formula	symmetry	case	theory	remark	volume per atom [Å³ per atom]	experimental value
cubic perovskite barium zirconium oxide	-	-	DFT-PBE	-	15.3	volume 14.73 Å³/atom (diffraction)
dhcp aluminium	-	-	TPSS	-	16.2	Al (Fm-3m): volume 16.60 Å³/atom (diffraction)
hexagonal ordered Si0.5Sn0.5	#194	-	DFT-PBEsol	-	26.8	-
3R-MoSSe	R3m	-	GFN1-xTB (tight binding)	doubtful: it relaxed to a cell whose proportions differ from the given one's by over 8%	18.6	-
cubic YGe2TaO6	#225	-	PET-OMAD-S (machine-learned potential)	-	14.0	-
orthorhombic CoTaSi2	#47	-	PET-OMat-S (machine-learned potential)	-	13.4	-
monoclinic ordered In0.2Ga0.6Al0.2As	#5	C2 order with 50% unlike pairs	DFT-PBEsol	-	23.8	-
orthorhombic diniobium pentoxide	#25	-0.8% biaxial strain in the (010) plane	DFT-PBEsol	-	12.2	unstrained Nb2O5 (C2/c): volume 11.91 Å³/atom (diffraction)
trigonal Pb2CdS3	#164	-	RPBE	-	26.0	-
perovskite rubidium trifluoromanganate	-	-	MACE-MPA-0 (machine-learned potential)	not the ground state	16.2	-
In2SbBr	P-6m2	at 1.5 GPa	PBE+D3(BJ)	-	27.5	-
trigonal In2GaNAs2	#156	-	DFT-PBE	-	22.8	-
Pd	Fm-3m	at 7.5 GPa	PET-MAD-S 1.6 (machine-learned potential)	-	14.3	Pd (Fm-3m) at ambient pressure: volume 14.71 Å³/atom (diffraction)
orthorhombic Ru2RhCo	#25	+1% biaxial strain in the (001) plane	PET-OMat-S (machine-learned potential)	-	13.3	-
CoNi3Si8	Cmmm	+0.5% biaxial strain in the (001) plane	MACE-MPA-0 (machine-learned potential)	-	13.3	-
trigonal MoVS2Se2	#156	+1.2% biaxial strain in the (0001) plane	PBE+D3(BJ)	-	18.4	-
LiCo6B4	P-6m2	-	MACE-MPA-0 (machine-learned potential)	-	8.8	-
cubic barium metastannate	-	-	DFT-PBEsol	-	14.1	volume 13.87 Å³/atom (diffraction)
rhombohedral ordered InAl0.5Ga0.5S3	#146	-	DFT-PBE	-	20.4	-
CdZnS2	R3m	-1.5% biaxial strain in the (10-10) plane	DFT-PBEsol	-	21.6	-
rhombohedral HfSi5N8	#166	-	DFT-PBE	-	9.3	-
rhombohedral perovskite BiAlO3	-	at 2.5 GPa	DFT-PBEsol	-	10.9	-
cubic perovskite potassium metaniobate	-	-	DFT (r2SCAN)	-	12.8	KNbO3 (P4mm): volume 12.98 Å³/atom (diffraction)
tetragonal ordered In0.5Ga0.25Al0.25P	#82	+2% biaxial strain in the (100) plane	revTPSS	-	23.4	-
rhombohedral IrCu	#166	-	MACE-MPA-0 (machine-learned potential)	-	13.4	-
tetragonal MnNi3Al2	#139	I4/mmm order with 67% unlike pairs	MACE-MPA-0 (machine-learned potential)	-	12.2	-
monoclinic magnesium diselenite	#15	-2.4% uniaxial strain along [001]	PET-OMat-S+D3(BJ) (machine-learned potential)	-	13.3	-
monoclinic ordered W0.75Mo0.25SSe	#8	+0.8% biaxial strain in the (100) plane	PBE+D3(BJ)	-	18.9	-
orthorhombic Al4P2AsBi	#25	at 1.5 GPa	GFN1-xTB (tight binding)	-	24.1	-
orthorhombic TiNiSi	#62	-2% biaxial strain in the (001) plane	PET-OMAD-S (machine-learned potential)	-	12.5	unstrained TiNiSi (Pnma): volume 13.19 Å³/atom (diffraction)
tetragonal Sr4MgTi3O10	#139	-	DFT-PBEsol	-	12.8	-
rhombohedral ordered InP0.25As0.75	#160	+1.2% uniaxial strain along [11-20]	DFT-PBEsol	-	27.7	-